Calculated properties

Crystal; System; Theory; Average volume per atom [A^3/atom]; experimental value
21R-SiC; +1.5% [1-100] uniaxial strain; PBEsol; 10.5; unstrained SiC (P3m1): volume 10.34 Å³/atom (diffraction)